Computed values

AlGaPAs (#25), uniaxial strain ∥ [010]: -2.4% / GFN1-xTB (tight binding) / average volume per atom 22.0 Å^3/atom
GeSSe (C2) / PET-OMat-S+D3(BJ) (machine-learned potential) / average volume per atom 24.6 Å^3/atom
V$_3$Li$_4$SbO$_8$ (#12) / PBE+U / average volume per atom 10.3 Å^3/atom
wurtzite LiF (#186) / GGA-PBEsol / average volume per atom 10.0 Å^3/atom [experiment: LiF (Fm-3m): volume = 8.17 Å³/atom (diffraction)]
hcp Al / PET-OMat-S (machine-learned potential) / average volume per atom 16.5 Å^3/atom [experiment: Al (Fm-3m): volume = 16.60 Å³/atom (diffraction)]
CSi$_5$ (#187), -0.5% isotropic strain within the (0001) plane / Tersoff (force field) / average volume per atom 16.2 Å^3/atom
GaIn$_2$Sc$_2$N$_5$ (#160), +0.5% isotropic strain within the (0001) plane / GGA-PBEsol / average volume per atom 11.5 Å^3/atom
WMoP2As2 (No. 8) / PET-OMAD-S (machine-learned potential) / average volume per atom 15.6 Å^3/atom